Computed values

CaPd2Ge2 (I4/mmm) was studied in r²SCAN+SOC, where its V/N equals 18.7 A^3/atom.
wurtzite ZnSe (P63mc) was studied in PBEsol (remark: without LO-TO splitting), where its ω$_{max}$(Γ) equals 214 cm⁻¹. Experimentally, ZnSe (zincblende, F-43m) has a highest zone-centre phonon of 207 cm⁻¹ (Raman scattering).